Computed values

Calculations on O<sub>2</sub>Sn in No. 227 with PET-OMat-S+D3(BJ) (machine-learned potential) yield a mean atomic volume of 29 A^3/atom. In experiments on O2Sn (P42/mnm), the volume is 11.92 Å³/atom (diffraction).
Calculations on Hg2SeTe in P3m1 (on the lattice of Cd2SeTe) with PBEsol0 (remark: doubtful: the k-mesh, or the interpolation on it, may be too coarse) yield a computed smallest direct gap of 0.630 eV.
With MACE-MPA-0 (machine-learned potential), we obtain for hexagonal Si<sub>2</sub>V an enthalpy of formation of -0.5 eV/atom. In the lab, it shows a formation enthalpy of -125.52 kJ/mol (298 K).
Calculations on CoPdSi<sub>2</sub> in No. 4 (-0.8% biaxial strain in the (001) plane) with PET-OMat-S (machine-learned potential) yield a strain energy of 0.930 meV per atom and a mean in-plane stress σ<sub>∥</sub> (positive = tensile) of -1.433 GPa.
With DFT (LDA), we obtain for wurtzite GaN in P63mc (+3% biaxial strain in the (0001) plane) a strain energy of 26.35 meV per atom and a mean in-plane stress σ<sub>∥</sub> (positive = tensile) of 11.93 GPa.
Calculations on As<sub>2</sub>Mg<sub>3</sub>O<sub>8</sub> in No. 14 with SevenNet-0 (machine-learned potential) yield a mean atomic volume of 14 A^3/atom.
With DFT (LDA), we obtain for beta-Ti3Au in Pm-3n (+2% biaxial strain in the (001) plane) a density of electronic states g(E) within roughly 0.2 eV on either side of the Fermi level of 0.970 states/eV per atom, a strain energy of 12.70 meV per atom and a mean in-plane stress σ<sub>∥</sub> (positive = tensile) of 5.885 GPa.
With rev-vdW-DF2, we obtain for 1T-CoTe<sub>2</sub> a ρ of 7.753 g/cm^3, a mean nearest-neighbour distance of 2.545 angstrom, a length of lattice vector a of 3.757 angstrom, a lattice parameter c of 5.505 angstrom and a Co-site bond length averaged over the 6 nearest neighbours of 2.545 angstrom. Experimentally, it has a = 3.79, c = 5.41 Å (CdI2 type (C6)). Experimentally, CoTe2 (marcasite, Pnnm) has a density of 8 g/cm³ (from X-ray cell).
With DFT-PBE, we obtain for CaCu5-type LaNi<sub>5</sub> a density of electronic states g(E) within roughly 0.2 eV on either side of the Fermi level of 1.038 states/eV per atom, a spin polarisation near the Fermi level of -20.41 % and a largest local spin magnetic moment μ<sub>spin</sub> of 0.291 μ_B.
With DFT-PBEsol, we obtain for Co<sub>2</sub>O<sub>4</sub>PdPt in No. 12 (-1.5% biaxial strain in the (100) plane) (remark: doubtful) a strain energy of 6.553 meV per atom.
Calculations on CdPbSeTe in No. 156 with DFT-PBEsol (remark: without LO-TO splitting) yield a highest phonon wavenumber at q = 0 (without LO–TO splitting) of 170 cm^-1.
Calculations on Mg6S5Te in P3m1 with MACE-MPA-0 (machine-learned potential) yield an enthalpy of formation of -1.3 eV/atom.
Calculations on CrHTa in No. 38 with MACE-MPA-0 (machine-learned potential) yield a lowest zone-center optical phonon frequency (negative if imaginary) of 171.0 cm^-1.
With vdW-DF2, we obtain for Cd<sub>2</sub>Mg<sub>2</sub>NiZn in No. 22 a density of electronic states g(E) within roughly 0.4 eV on either side of the Fermi level of 0.340 states/eV per atom.
Calculations on ordered WS<sub>1.5</sub>Se<sub>0.5</sub> in No. 26 with DFT-HSE06 (remark: doubtful: it includes the strain energy of another functional's geometry) yield an E − E(Pmm2 ordering) of -1.792 meV per atom.
With DFT-PBEsol, we obtain for NbO<sub>6</sub>ScSr<sub>2</sub> in No. 25 a lowest zone-center optical phonon frequency (negative if imaginary) of -110.0 cm^-1, an orientationally averaged electronic relative permittivity ε<sub>r</sub>,∞ of 4.981 and a long-wavelength refractive index n<sub>∞</sub> averaged over polarisation directions of 2.232.
With DFT-r2SCAN, we obtain for GaB5N5Sb in P3m1 a density of electronic states g(E) within roughly 0.4 eV on either side of the Fermi level of 0.259 states/eV per atom.
With DFT-PBE, we obtain for La2CuTiS6 in Fm-3m a density of electronic states g(E) within roughly 0.2 eV on either side of the Fermi level of 0.311 states/eV per atom.
With DFT-PBEsol, we obtain for Ni3Fe in R-3m (-2.4% uniaxial strain along [0001]) an average transverse strain of 0.568 %.
With MS2, we obtain for a sheet of CrPSe4 (+6% biaxial strain in its plane) a computed VBM–CBM gap of 0.8 eV.
Calculations on LiAu6Cd in P4/mmm with DFT (LDA) yield a computed VBM–CBM gap of 0.0 eV.
With DFT-PBEsol, we obtain for a sheet of GeBrI (+1.5% biaxial strain in its plane) a mean nearest-neighbour distance of 2.873 angstrom, a vertical distance between the top and bottom atoms of 3.256 angstrom, a shortest I–neighbor distance in the first coordination shell of 2.979 angstrom and a maximum distance from I to its first-shell neighbors of 2.979 angstrom.
Calculations on CoF<sub>4</sub>Li in No. 14 (-2% uniaxial strain along [100]) with DFT-r2SCAN (remark: not the ground state) yield a mean atomic volume of 11 A^3/atom. Experimentally, unstrained CoF4Li (P21/c) has a volume of 10.65 Å³/atom (diffraction).
With DFT-PBEsol, we obtain for a 2D slab of GeBiSbTe4 an enthalpy of formation of -0.1 eV/atom.
Calculations on O<sub>4</sub>TiW in No. 47 with vdW-DF2 yield a mean atomic volume of 12 A^3/atom.
With optB88-vdW, we obtain for WZrS2Te2 in P-6m2 a mean atomic volume of 23 A^3/atom.
With DFT (LDA), we obtain for CrNaSe<sub>2</sub> in No. 166 a computed VBM–CBM gap of 0.7 eV.
With DFT-PBE, we obtain for a free-standing 2D crystal of Br<sub>3</sub>Cr (+1% biaxial strain in its plane) a largest local spin magnetic moment μ<sub>spin</sub> of 2.783 μ_B, a strain energy of 0.780 meV per atom and a mean normal membrane stress (tension positive) of 0.383 N/m.
Calculations on ordered Ga<sub>0.5</sub>Al<sub>0.5</sub>N in No. 166 with DFT-PBE yield a computed VBM–CBM gap of 2.4 eV.
With DFT-PBEsol, we obtain for GaInPSb in No. 25 (+1% biaxial strain in the (001) plane) (remark: without LO-TO splitting) a highest phonon wavenumber at q = 0 (without LO–TO splitting) of 296 cm^-1.
With DFT (LDA), we obtain for Cs2TlBiI6 in Fm-3m a computed smallest direct gap of 1.277 eV.
With DFT-PBEsol, we obtain for BiCu in No. 194 (+1.2% uniaxial strain along [1-100]) a lowest zone-center optical phonon frequency (negative if imaginary) of 63.01 cm^-1.